Simulation summary

SrP2 (001) (P2_1/c), 8.9 Å film by sX-LDA (remark: doubtful: the cells may differ in a second way, such as a distortion that only some of them made, so their differences needn't come from the stated change) => computed minimum direct band gap 0.593 eV; vs experiment: bulk SrP2 (P21/c): smallest direct gap = 1.5 eV (UV-vis spectroscopy)
InAgPtSc, film, in (110) orientation,, about 12 Å thick, with Hg for the outermost Ag by MS0 => computed Eg 0.0 eV
NbTi4Zr2N7 (Immm), manganese atom occupying a titanium lattice site (Mn_Ti) (site 1 of 2), 25% Mn by DFT-PBEsol => density of states within about 0.4 eV of the Fermi energy 0.444 states/eV per atom, DOS spin polarization near EF 4.47 %, M_tot per cell 3.354 μB, max. atomic spin moment ms 3.042 μB
MgLaPd2 (R-3m), (10-10) surface, 7.8 Å film by optB88-vdW => computed Eg 0.0 eV
Hf3ZrS2Se6 (Pm), sheet, 1 layer by r2SCAN+D3(BJ) => electron affinity χ 5.1 eV
Ti3Co2Ge4 (C2/m) by DFT-PBEsol => formation enthalpy -0.5 eV per atom
MoV5 (P-3m1), tungsten atom occupying a vanadium lattice site (W_V) (site 1 of 3), 1 in 30 by MACE-MPA-0 (machine-learned potential) => substitutional energy -0.1 eV
ZnTi3N (Cmcm), copper atom occupying a zinc lattice site (Cu_Zn), 16.7% Cu by DFT-r2SCAN => cell length a 3.059 angstrom, b 10.62 angstrom, c 8.268 angstrom, average of the 8 shortest interatomic distances from the doping site 2.667 angstrom, ΔV/V (per-atom volumes) -0.525 %
RhCsSe2 (11-20) (P-3m1), 11.6 Å film by rev-vdW-DF2 => valence band maximum below the vacuum level 3.1 eV
Nb2CSe2 (R-3m) by DFT (LDA) (remark: doubtful: it includes the strain energy of another functional's geometry) => formation enthalpy -0.9 eV per atom
BaCa2MgSi2O8 (P-3) by DFT-HSE06 (remark: doubtful) => mh* (harmonic average over directions) 3.505 m_e
Pd12Zr3Mg (P4/mmm), neutral carbon interstitial (C_i), 32-atom cell by DFT-PBEsol => density of states within about 0.4 eV of the Fermi energy 0.367 states/eV per atom
RbFr2Sb (0001) (P6_3/mmc), 12.0 Å film by r2SCAN+D3(BJ) => valence band maximum below the vacuum level 1.8 eV
BaAgBi (P4/nmm), (100) surface, 7.5 Å film by DFT-HSE06 => computed Eg 0.6 eV
Ti2ZrHfGe2 (Fmm2) by RPA@r2SCAN => formation energy referenced to the I4/mmm phases of HfTiGe and ZrTiGe 0.542 meV atom⁻¹
LaNiAu2 (Cmcm), (010) surface, 14.6 Å film by DFT-r2SCAN => specific surface energy 1.1 J/m²
CuLi3Cl4 (R3m), neutral copper vacancy (V_Cu), 32-atom cell, from the pure elements by MS-B86bl (remark: doubtful: it includes the strain energy of another functional's geometry) => E_form -0.6 eV
Al2In3Ti3 (10-10) (P-62m), 6.4 Å film by DFT-r2SCAN => electron work function 3.8 eV
zincblende BN, iron atom occupying a boron lattice site (Fe_B), 1 in 27 by WC => M_tot per cell 4.946 μB, max. atomic spin moment ms 3.429 μB
In3NiMg3Ge2 (10-10) (P-62m), 18.8 Å film by DFT-PBEsol => density of states within about 0.2 eV of the Fermi energy 0.321 states/eV per atom
Cr7Ge (Im-3m), far pair by WC (remark: doubtful) => density of states within about 0.4 eV of the Fermi energy 0.806 states/eV per atom, DOS spin polarization near EF -21.59 %, M_tot per cell 4.41 μB, max. atomic spin moment ms 1.072 μB
V2WMo2 (R-3m), (0001) surface, 17.7 Å film by DFT-r2SCAN => specific surface energy 3.3 J/m²
In2Mg6N (111) (Fm-3m), 15.3 Å film by HSEsol (remark: doubtful: it includes the strain energy of another functional's geometry) => specific surface energy 0.7 J/m²
PtRu6 (11-20) (R-3m), 4.0 Å film by PET-OMAD-S (machine-learned potential) => specific surface energy 3.1 J/m²